DFT-PBE predicts that CrMn2CSi (space group #140) has a volume of 10.7 Å3/atom. rev-vdW-DF2 predicts that ordered GeS0.25Se0.75 (space group #6) (P = 2 GPa) has a volume of 21.6 Å3/atom. SevenNet-0 (machine-learned potential) gives Cu3Co5 (space group #42) (-0.5% equibiaxial strain in (010)) a volume of 11.3 Å3/atom. DFT-PBEsol predicts that BiAgO2 (space group #99) has a volume of 14.9 Å3/atom. DFT-PBEsol gives AlScZnO4 (space group #160) (P = 4 GPa) a volume of 10.6 Å3/atom. PBE+U predicts that VCuNa4O5 (space group #63) has a volume of 13.0 Å3/atom. DFT-PBEsol predicts that PtCo2Ir (space group #12) (+2% equibiaxial strain in (001)) has a volume of 13.1 Å3/atom. MEAM (force field) gives Cu3Co (space group #65) (+1.5% equibiaxial strain in (001)) a volume of 12.0 Å3/atom. SevenNet-l3i5 (machine-learned potential) gives rock-salt yttrium(III) nitride a volume of 14.9 Å3/atom. Experimentally, it has a volume of 14.65 Å³/atom (diffraction). DFT (LDA) gives Ta2W (space group Fmmm) a volume of 16.4 Å3/atom. DFT-PBEsol gives Co5Ir (space group #65) (ε_[100] = -3%, uniaxial) a volume of 11.0 Å3/atom. DFT-PBEsol gives Pd4GeSi (space group P-6m2) (at 6 GPa) a volume of 13.8 Å3/atom. DFT-PBEsol gives zinc-blende HgSe (space group F-43m) (+1.5% biaxial strain in the (001) plane) a volume of 29.2 Å3/atom. Measurements on unstrained HgSe (F-43m) find a volume of 27.98 Å³/atom (diffraction). DFT-PBE predicts that V3MnLi2O8 (space group #160) (P = 2 GPa) has a volume of 10.1 Å3/atom. GFN1-xTB (tight binding) predicts that dhcp copper has a volume of 14.0 Å3/atom. Experiment gives Cu (Fm-3m) a volume of 11.81 Å³/atom (diffraction). PET-OMAD-S (machine-learned potential) predicts that BaYCu2O5 (space group P4/mmm) (-0.75% biaxial strain in the (001) plane) has a volume of 12.0 Å3/atom. MACE-MPA-0 (machine-learned potential) predicts that potassium aurate(III) (space group #63) has a volume of 21.0 Å3/atom. Experiment gives KAuO2 (Pmmm) a volume of 15.75 Å³/atom (diffraction). DFT (LDA) predicts that hafnium(IV) telluride (space group #164) has a volume of 27.6 Å3/atom. PET-OMat-S (machine-learned potential) predicts that ZnGeN2 (space group P3m1) has a volume of 12.0 Å3/atom. As measured, ZnGeN2 (Pna21) has a volume of 11.40 Å³/atom (diffraction). PET-MAD-S 1.6 (machine-learned potential) predicts that Ru3YSi2 (space group #191) has a volume of 15.9 Å3/atom. DFT-PBE gives L12 FeNi3 (space group #221) a volume of 11.1 Å3/atom. Experimentally, FeNi3 (Pm-3m) has a volume of 11.14 Å³/atom (diffraction). MACE-MPA-0 (machine-learned potential) gives ordered GaAs0.2Sb0.8 (space group #119) (+1% equibiaxial strain in (110)) a volume of 28.8 Å3/atom. DFT-PBE gives lithium osmate (space group #167) (+1.5% equibiaxial strain in (0001)) a volume of 10.2 Å3/atom. SevenNet-l3i5 (machine-learned potential) gives Ni5Fe2 (space group #12) (+3% equibiaxial strain in (001)) a volume of 11.2 Å3/atom. PBE+D3(BJ) gives HgCd2Br3I3 (space group #119) (P = 1 GPa) a volume of 31.8 Å3/atom. PET-OMat-S (machine-learned potential) predicts that Co3Ru3Nb2 (space group #115) has a volume of 13.6 Å3/atom. DFT-PBEsol predicts that InSn (space group Pm-3m) has a volume of 26.1 Å3/atom. MACE-MPA-0 (machine-learned potential) predicts that Bi2ZnBa2 (space group #72) has a volume of 38.6 Å3/atom. Experimentally, it has a volume of 36.96 Å³/atom (200 K, diffraction). RPBE predicts that ordered AlP0.5Sb0.5 (space group #160) (P = 1 GPa) has a volume of 25.4 Å3/atom. DFT-PBEsol predicts that PdNi3Si4 (space group Pm) has a volume of 12.5 Å3/atom. DFT-PBEsol gives CsCl-type CoBe a volume of 8.4 Å3/atom. When it is measured, the volume is 8.85 Å³/atom (diffraction). rigid-ion Morse (force field) predicts that zirconium(IV) silicate (space group #69) (remark: doubtful: it relaxed to a cell whose proportions differ from the given one's by over 8%) has a volume of 25.1 Å3/atom. In the lab, ZrSiO4 (I41/amd) shows a volume of 10.86 Å³/atom (diffraction).